CuH2 in P42/mnm | PBE+D3 (remark: doubtful: it relaxed to a cell whose proportions differ from the given one's by over 8%) | volume: 7.1 Å³ per atom
Cd8S2Se3Te3 in Pmm2 | SevenNet-0 (machine-learned potential) | volume: 27.0 Å³ per atom
GeSnO3 in Amm2, no. 38 | SevenNet-l3i5 (machine-learned potential) | volume: 14.1 Å³ per atom
wurtzite BP | r²SCAN | volume: 11.6 Å³ per atom [experimental value: BP (F-43m): volume = 11.77 Å³/atom (diffraction)]
CoAgCuPd in P3m1, no. 156, +1.6% biaxial strain in the (0001) plane | EAM (force field) | volume: 15.9 Å³ per atom
10H-SiC in P3m1, +1.2% biaxial strain in the (0001) plane | PBEsol | volume: 10.6 Å³ per atom [experimental value: unstrained SiC (P3m1): volume = 10.34 Å³/atom (diffraction)]
CaBi2Pb in P4/mmm, no. 123 | LDA | volume: 28.5 Å³ per atom
MoSSe in P-6m2, no. 187 | GFN1-xTB (tight binding) (remark: doubtful: it relaxed to a cell whose proportions differ from the given one's by over 8%) | volume: 19.0 Å³ per atom
AuAgGa4 in Pmn21, no. 31, +1.6% biaxial strain in the (010) plane | PET-OMAD-S (machine-learned potential) (remark: doubtful: it relaxed to a cell whose proportions differ from the given one's by over 8%) | volume: 17.6 Å³ per atom
NbRh3 in Pm-3m, no. 221 | PET-OMat-S (machine-learned potential) | volume: 14.8 Å³ per atom [experimental value: volume = 14.34 Å³/atom (diffraction)]
L10-ordered GaMn | PBEsol (remark: not the ground state) | volume: 12.8 Å³ per atom
ordered Ge0.5Si2.5N4 in Pm, no. 6, -1% biaxial strain in the (001) plane | PBEsol | volume: 10.6 Å³ per atom
NbWN2Cl2 in Cm, no. 8 | vdW-DF | volume: 17.0 Å³ per atom
WTiO4 in Cmmm, no. 65 | PBE | volume: 11.1 Å³ per atom
Fe3Co2Ni in Cmmm, -3% uniaxial strain along [100] | PET-OMat-S (machine-learned potential) | volume: 11.4 Å³ per atom
ordered Ga0.5Al0.5P in P3m1, no. 156 | MACE-MPA-0+D3(BJ) (machine-learned potential) | volume: 20.3 Å³ per atom
ordered NbWS3.5Se0.5 in Pm, no. 6, -3.6% uniaxial strain along [100] | GFN1-xTB (tight binding) (remark: doubtful: this method may have relaxed the cell to another structure than the given one) | volume: 16.4 Å³ per atom
NiCu2Zn in P4/mmm, no. 123, +2% biaxial strain in the (001) plane | PET-MAD-S 1.6 (machine-learned potential) | volume: 11.7 Å³ per atom [experimental value: unstrained NiCu2Zn (P4/mmm): volume = 12.01 Å³/atom (diffraction)]
LiBSe2 in R3m, no. 160 | PBEsol | volume: 18.3 Å³ per atom
B2NP in P3m1, +1% biaxial strain in the (11-20) plane | GFN1-xTB (tight binding) | volume: 9.1 Å³ per atom
CrAl3 in Pm-3m, no. 221 | MACE-MPA-0 (machine-learned potential) | volume: 14.7 Å³ per atom
2H-CuGaO2 in P63/mmc, no. 194 | PBEsol | volume: 10.9 Å³ per atom [experimental value: CuGaO2 (R-3m): volume = 11.32 Å³/atom (diffraction)]
HfTaTi6Si8 in Pmm2 | r²SCAN | volume: 15.0 Å³ per atom
Na2SiO3 in Cmc21, no. 36, +2.4% biaxial strain in the (010) plane | PBEsol+D3 | volume: 12.9 Å³ per atom [experimental value: unstrained Na2SiO3 (Cmc21): volume = 12.58 Å³/atom (diffraction)]